Computed values

Compound; Space group; System; measured; Method; Remark; Result
S₄SnV; P2/m; sheet, N = 2 layers; -; DFT-LDA; doubtful: the cells may differ in a second way, such as a distortion that only some of them made, so their differences needn't come from the stated change; magnetic moment 0.11 μB per atom
CaPbS2; R-3m; Bi substituting for Ca, 1 in 7; -; PW91; doubtful: it includes the strain energy of another functional's geometry; substitution energy 4.86 eV
fcc Au; -; -; -; GGA-PBE; -; "density of states within about 0.2 eV of the Fermi level 0.291 states/eV per atom; mean Fermi velocity 13.27 10⁵ m/s"
GaO₆Sr₂V; Fm3̄m; -; -; HSEsol; -; "calculated widest gap near the Fermi level 2.702 eV; calculated gap between filled and empty levels 2.702 eV"
ordered Si₀.₅Ge₀.₂₅Sn₀.₂₅; R3m; -; -; PET-OMAD-S (machine-learned potential); -; volume 23.9 Å³ per atom
ZnHgSTe; R3m; (11-20) surface, 4.3 Å film; -; PBE+D3; -; ionization energy 5.46 eV
Si3GeSn2; P3m1; (11-20) surface, 8.2 Å film, hydrogen-capped; -; rev-vdW-DF2; doubtful: it includes the strain energy of another functional's geometry; surface energy relative to the bulk and H2 molecules 0.189 J/m²
CHfN₂Zr₂; P3m1; -; -; GGA-PBEsol; -; "lattice constant a 3.236 Å; lattice constant c 7.918 Å"
(112̄0)-oriented ordered Sc₀.₅Al₀.₅N surface; R3m; 8.1 Å thick film; -; DFT-LDA; -; surface energy 1.72 J/m²
Si4GeC3; P-43m; -; -; TPSS; doubtful; density of states within about 0.4 eV of the Fermi level 0.111 states/eV per atom
orthorhombic FeS₂; -; +2% biaxial strain in the (001) plane; -; B3LYP; -; "calculated widest gap near the Fermi level 2.694 eV; calculated gap between filled and empty levels 2.694 eV"
MgZn3O4; Pm; neutral Zn vacancy (site 1 of 3), 32-atom cell; MgZn3O4 (alloy, P63mc): band gap = 3.83 eV (film, optical absorption); GGA-PBE; -; "calculated widest gap near the Fermi level 1.562 eV; calculated gap between filled and empty levels 0.000 eV"